DFT results

## chalcopyrite ZnGeAs<sub>2</sub> [I-42d], ε = -3% along [100], all other strain components zero
HSE06 results
remark: without LO-TO splitting
ω<sub>max</sub>(Γ): 288 1/cm
experiment: unstrained ZnGeAs2 (I-42d): highest zone-centre phonon = 276 cm⁻¹ (room-temperature micro-Raman)

## tetragonal hafnium ruthenium copper silicide (HfRuCuSi<sub>2</sub>) [I-4m2], (001) biaxial strain, ε = +0.75%
r2SCAN results
lowest zone-center optical phonon frequency (negative if imaginary): 112.2 1/cm

## tetragonal Sc<sub>2</sub>EuO<sub>4</sub>I [P4/mmm]
PBEsol results
mean atomic volume: 16.0 Å³/atom

## hexagonal intermetallic HfCuZn<sub>4</sub> [P6/mmm], in the unit cell of HfPdZn<sub>4</sub>
r2SCAN results
calculated bandgap: 0.00 eV

## trigonal strontium silver magnesium phosphide (Sr<sub>3</sub>Ag<sub>2</sub>Mg<sub>2</sub>P<sub>4</sub>) [P-3m1]
PET-OMat-S (machine-learned potential) results
bulk elastic modulus: 55 GPa

## orthorhombic intermetallic Ta<sub>5</sub>Co [Cmmm]
HSE06 results
calculated bandgap: 0.00 eV

## tetragonal intermetallic NiAu<sub>4</sub> [I4/m]
r2SCAN results
remark: doubtful: the average over energy may be far from the value at the Fermi level itself, and can even change the other way
density of states N(E) averaged over approximately E<sub>F</sub> ± 0.4 eV: 0.701 states/eV per atom

## YAl2 [P6/mmm]
PBEsol results
lowest zone-center optical phonon frequency (negative if imaginary): 153.1 1/cm

## tetragonal Y<sub>3</sub>LaO<sub>4</sub>Br<sub>2</sub>I<sub>2</sub> [I4mm]
rVV10 results
bulk elastic modulus: 39 GPa

## BaGa3Sn [I4mm]
PET-OMAD-S (machine-learned potential) results
formation energy per atom: -0.43 eV per atom

## hexagonal tungsten molybdenum sulfide (W<sub>3</sub>MoS<sub>8</sub>) [P-6m2]
r2SCAN+SOC results
calculated bandgap: 0.94 eV
experiment: Mo0.25W0.75S2 (alloy, P63/mmc): band gap = 2.27 eV (1 layer, 300 K, scanning tunnelling spectroscopy)

## rhombohedral calcium bismuth zirconium oxide (CaBi<sub>2</sub>ZrO<sub>6</sub>) [R3]
r2SCAN+D3(BJ) results
remark: without LO-TO splitting
ω<sub>max</sub>(Γ): 652 1/cm

## wolframite TaInO<sub>4</sub>
WC results
calculated direct gap E<sub>g</sub>,dir: 3.832 eV

## tetragonal intermetallic MnRh<sub>2</sub>Al<sub>3</sub> [P4/mmm], (001) biaxial strain, ε = +0.75%
optB88-vdW results
calculated bandgap: 0.00 eV

## orthorhombic intermetallic YSn [Cmcm]
PBEsol results
density of states N(E) averaged over approximately E<sub>F</sub> ± 0.2 eV: 0.544 states/eV per atom
mean carrier speed at the Fermi energy: 4.678 10⁵ m/s

## CuAu-ordered InCuS<sub>2</sub>, (110) biaxial strain, ε = +3%
BEEF-vdW results
mean atomic volume: 22.7 Å³/atom
experiment: unstrained InCuS2 (I-42d): volume = 21.04 Å³/atom (diffraction)

## YRuAl [P-62m]
PBEsol results
bulk elastic modulus: 119 GPa

## orthorhombic Sn<sub>2</sub>Cd<sub>2</sub>SSe<sub>3</sub> [Pmm2], in the unit cell of Pb<sub>2</sub>Sn<sub>2</sub>SSe<sub>3</sub>
HSE06 results
calculated direct gap E<sub>g</sub>,dir: 1.047 eV

## orthorhombic intermetallic CaPdGa<sub>2</sub>Sn [Fmm2]
PBEsol results
density of states N(E) averaged over approximately E<sub>F</sub> ± 0.4 eV: 0.349 states/eV per atom

## tetragonal GeS<sub>2</sub> [P4<sub>1</sub>2<sub>1</sub>2]
r2SCAN50+SOC results
calculated bandgap: 5.59 eV
experiment: GeS2 (phase not stated): band gap = 3.4 eV

## monoclinic intermetallic Zr<sub>3</sub>Rh<sub>6</sub>Fe<sub>2</sub>Co [C2/m]
PET-OMat-S (machine-learned potential) results
remark: not the ground state
formation energy per atom: -0.49 eV per atom

## rhombohedral BiGeTe<sub>2</sub> [R-3m]
HSE06 results
formation energy per atom: 0.00 eV per atom

## monoclinic CaAs<sub>2</sub>O<sub>6</sub> [C2/m]
PET-MAD-S 1.6 (machine-learned potential) results
remark: without LO-TO splitting
ω<sub>max</sub>(Γ): 984 1/cm

## hexagonal ZnTe [P6<sub>3</sub>mc], (0001) biaxial strain, ε = +2.4%
PBEsol results
calculated bandgap: 1.11 eV
experiment: ZnTe (P63mc): band gap = 2.3 eV (nanostructure, micro-photoluminescence of single nanowires at room temperature)

## monoclinic AlNbO4 [C2/m], +1.5% uniaxial strain along [010]
HSE06+BSE results
binding energy of the first direct exciton: 1.096 eV
first bright exciton energy E<sub>X</sub>: 4.390 eV
real part of the complex refractive index at 589 nm with excitonic effects: 2.088

## SrYPtGa [Amm2]
PET-OMAD-S (machine-learned potential) results
Voigt–Reuss–Hill shear modulus: 21.00 GPa
aggregate Young's modulus Y (VRH): 55.09 GPa
Poisson's ratio (Voigt–Reuss–Hill average): 0.312
polycrystalline longitudinal sound velocity: 3.252 km/s
isotropic aggregate V<sub>S</sub>: 1.700 km/s
Debye temperature from elastic constants: 193.1 K

## tetragonal intermetallic TaPd [P4/nmm], ε = +1.6% along [100], all other strain components zero
r2SCAN results
average nearest-neighbor distance: 2.709 angstrom
distance from tantalum to the closest atom in its first coordination shell: 2.709 angstrom
maximum first-shell Ta–neighbour separation r<sub>max</sub>: 3.340 angstrom

## tetragonal intermetallic V<sub>2</sub>In [I4/mmm], in the unit cell of V<sub>2</sub>Al
LDA results
density of states N(E) averaged over approximately E<sub>F</sub> ± 0.2 eV: 0.677 states/eV per atom
mean carrier speed at the Fermi energy: 3.463 10⁵ m/s

## Ba2LaSbO6 [C2/m]
MACE-MPA-0 (machine-learned potential) results
remark: without LO-TO splitting
ω<sub>max</sub>(Γ): 682 1/cm

## tetragonal indium gallium aluminum antimonide (In<sub>4</sub>GaAl<sub>3</sub>Sb<sub>8</sub>) [P-4m2]
PET-OMat-S (machine-learned potential) results
lowest zone-center optical phonon frequency (negative if imaginary): 27.91 1/cm
average κ<sub>L</sub> at room temperature: 10.20 W/m·K
lattice contribution to the thermal conductivity normal to the c axis at room temperature: 11.34 W/m·K
κ<sub>L</sub>,c(300 K): 7.927 W/m·K
κ<sub>l</sub>,avg (300 K, no isotope scattering): 10.27 W/m·K

## trigonal Sn<sub>3</sub>S<sub>4</sub>Te<sub>2</sub> [P-3m1]
HSE06 results
calculated bandgap: 0.00 eV

## cubic InB<sub>3</sub>N<sub>4</sub> [P-43m], (111) biaxial strain, ε = -1%
HSE06 results
calculated direct gap E<sub>g</sub>,dir: 4.582 eV